How well do first-principles methods describe CsHg5Cl11 (C2/m)?

Volume. Calculations give 27.7 Å³/atom with r2SCAN+rVV10. Measurements give 28.81 Å³/atom (diffraction).